Calculations on Cu2CdSnTe4 [I-42m, #121] (-1.6% uniaxial strain parallel to [001]) with PBEsol (remark: without LO-TO splitting) yield a highest zone-center phonon of 185 cm⁻¹. When unstrained Cu2CdSnTe4 (I-42m) is measured, the highest zone-centre phonon is 196 cm⁻¹ (powder, Raman). With vdW-DF-C09, we obtain for PbS2 [Pnnm, #58] a volume of 28 Å³ per atom. With PBEsol, we obtain for SrCa2O3 [P-3m1, #164] a hole mass (harmonic mean over directions) of 0.812 m_e, a shear modulus (Hill average) of 70.76 GPa, a Young's modulus (Hill average) of 173.8 GPa, an elastic constant C11 of 196.5 GPa and an elastic constant C12 of 59.92 GPa. With vdW-DF-C09, we obtain for MoAs2 [C2/m] (started as C2/m) a density of states within about 0.2 eV of the Fermi level of 0.368 states/eV per atom. With SOGGA11, we obtain for ZnHgSe2 [Cm, #8] a volume of 28 Å³ per atom. With PBEsol, we obtain for Li2MgH4 [I4/mmm, #139] (remark: without LO-TO splitting) a highest zone-center phonon of 1689 cm⁻¹. With r²SCAN+rVV10, we obtain for Rb2In2PbSn [P4mm, #99] (under +3.6% shear between [001] and [110]) (remark: doubtful) a density of states within about 0.2 eV of the Fermi level of 0.177 states/eV per atom. With HSE06+D3(BJ), we obtain for PtSn2S5Se [P3m1, #156] a formation energy of -0.6 eV per atom.